DFT results

r2SCAN+rVV10 with HSE06 band edges run on Pm-3n Mo3Ge(100) on P41212 SiO2(001) (remark: this method failed a lab check: a barrier's change between two metals on one substrate) finished: electron barrier = 2.69 eV, hole barrier = 4.86 eV
r2SCAN+rVV10 run on SrY2O4(001) (Pnma) covered by CaO(100) (Fm-3m) finished: work of separation = 1.20 J/m², shortest distance across = 2.40 Å, interface dipole = -0.892 eV
r2SCAN+rVV10 with HSE06 band edges run on 1L-WSTe/1L-W0.5Mo0.5S2 (remark: this method failed a lab check: barrier for holes) finished: hole barrier from the lower sheet into the upper = -1.39 eV
r2SCAN+rVV10 with HSE06 band edges run on CuGaSe2(110) (I-42d) with an Ag2O(110) (Pn-3m) overlayer finished: valence offset (film less substrate) = -0.187 eV, conduction offset (film less substrate) = -0.520 eV
r2SCAN+rVV10 with HSE06 band edges run on P63/mmc Ta2AlC(0001) on I-42d MgSiAs2(110) (remark: this method failed a lab check: a barrier's change between two metals on one substrate) finished: electron barrier = 0.402 eV, hole barrier = 1.35 eV
r2SCAN+rVV10 with HSE06 band edges run on P42/mnm ZnF2(101) on P212121 BaSiO3(001) finished: valence offset (film less substrate) = -0.896 eV, conduction offset (film less substrate) = -1.20 eV
r2SCAN+rVV10 run on Fm-3m Ca(100) on P4/mmm CoPt(001) finished: work of separation = 3.29 J/m², shortest distance across = 2.92 Å, contact potential = -2.43 eV
PET-MAD, by classical dynamics at 300 K run on weberite-type TaY3O7 [C2221], temperature: 1600 finished: linear thermal expansion at 300 K in dynamics under a universal potential = 10.0 10⁻⁶/K
r2SCAN+rVV10 run on I41/amd CaCrO4(101) on F-43m InP(100) finished: work of separation = 0.730 J/m², shortest distance across = 2.23 Å, interface dipole = -1.24 eV
r2SCAN+rVV10 run on W(110) on LaScO3(100) (orthorhombic perovskite structure) finished: spacing = 1.61 Å
r2SCAN+rVV10 with HSE06 band edges run on R-3m PtCoO2(01-12) on P-43m Cu3TaTe4(110) (remark: this method failed a lab check: a barrier's change between two metals on one substrate) finished: electron barrier = 1.02 eV, hole barrier = 0.617 eV
r²SCAN run on Sb dissolved in Cu at 400 K finished: free energy of segregation to grain boundaries = -0.739 eV, segregation energy at the deepest site = -1.09 eV, volume added per dissolved atom = 11.6 Å³
r2SCAN+rVV10 with HSE06 band edges run on Si(100) (Fd-3m) with a SnSb2Te4(0001) (R-3m) overlayer, lattice match 4 finished: valence offset (film less substrate) = 0.665 eV, conduction offset (film less substrate) = -0.232 eV
r²SCAN run on Ca5Hg3 intermetallic [I4/mcm] finished: volume = 30.7 Å³/atom; vs measured: volume = 30.81 Å³/atom (diffraction)
HSE06 with r2SCAN's spin-orbit shift run on 1L-ZrNCl/1L-GaS finished: calculated lower sheet's gap = 3.30 eV, calculated upper sheet's gap = 2.88 eV
r2SCAN+rVV10 run on R-3m PtCoO2(01-12) on F-43m ScAuSn(110) (remark: this method failed a lab check: work of separation) finished: work of separation = 3.06 J/m²
r²SCAN run on beta-quartz germanium oxide finished: energy of formation = -1.68 eV/atom; vs measured: GeO2 (phase not stated): formation enthalpy = -580 kJ/mol (298 K)
r2SCAN+rVV10 run on V3B2(110) (P4/mbm) covered by TiSi(110) (Pnma) finished: work of separation = 4.24 J/m², shortest distance across = 2.07 Å, contact potential = -1.23 eV
r2SCAN+rVV10 with HSE06 band edges run on Ti(0001) (P63/mmc)/Mg2NF(001) (I41/amd) Schottky contact, lattice match 3 (remark: this method failed a lab check: a barrier's change between two metals on one substrate) finished: electron barrier = 1.01 eV, hole barrier = 2.66 eV
r2SCAN+rVV10 run on Pm-3m BaMoO3(100) on Im-3m W(100), fit 2 finished: work of separation = 3.68 J/m², shortest distance across = 2.07 Å, contact potential = -1.29 eV
r2SCAN+rVV10 run on BiS2(10-1) (C2/m) covered by SiS2(010) (Ibam) finished: work of separation = 0.215 J/m², shortest distance across = 3.30 Å, interface dipole = -0.282 eV
r2SCAN+rVV10 run on Pnma NiSi(111) on Fm-3m BaF2(111) (remark: this method failed a lab check: work of separation) finished: work of separation = 0.720 J/m²
r2SCAN+rVV10 run on WS2(0001) (P63/mmc) covered by ZnO(0001)A (P63mc) finished: work of separation = 0.585 J/m², shortest distance across = 2.59 Å, interface dipole = 0.517 eV
r2SCAN+rVV10 run on GaAs(100) (F-43m) covered by NaBr(100) (Fm-3m), lattice match 2 finished: work of separation = 0.417 J/m², shortest distance across = 3.05 Å, interface dipole = -0.631 eV
r2SCAN+rVV10 run on Nb21S8(100) (I4/m) covered by As(0001) (R-3m) finished: work of separation = 1.94 J/m², shortest distance across = 2.54 Å, contact potential = 0.681 eV
r2SCAN+rVV10 with HSE06 band edges run on NbSe2(0001) (P63/mmc)/ZnV2O6(001) (C2/m) Schottky contact, lattice match 3 (remark: this method failed a lab check: a barrier's change between two metals on one substrate) finished: electron barrier = 1.86 eV, hole barrier = 1.72 eV
r²SCAN run on CaAgTl intermetallic [P-6m2] finished: energy of formation = -0.35 eV/atom
r2SCAN+rVV10 run on I41/amd ZrSiO4(110) on I-42d SiO2(101) finished: shortest distance across = 1.68 Å
r2SCAN with HSE06 band edges run on Os/BeTe(001) (remark: this method failed a lab check: a barrier's change between two contacts on one III–V crystal; this method failed a lab check: a barrier's change between two nitrides or other such compounds on Si or Ge) finished: electron barrier = 2.20 eV, hole barrier = 0.203 eV
r2SCAN+rVV10 with HSE06 band edges run on CaGa4O7(20-1) (C2/c) with a BaMg2P2(0001) (P-3m1) overlayer finished: valence offset (film less substrate) = 2.81 eV, conduction offset (film less substrate) = 0.0816 eV
r2SCAN+rVV10 with HSE06 band edges run on AlGaN2(010) (Pmc21) [wurtzite (10-10)] with a KBr(100) (Fm-3m) overlayer finished: valence offset (film less substrate) = -1.29 eV, conduction offset (film less substrate) = -0.165 eV
r2SCAN with HSE06 band edges run on a-SiO2–Cd interface (remark: a learned potential made the glass; doubtful) finished: hole barrier = 5.42 eV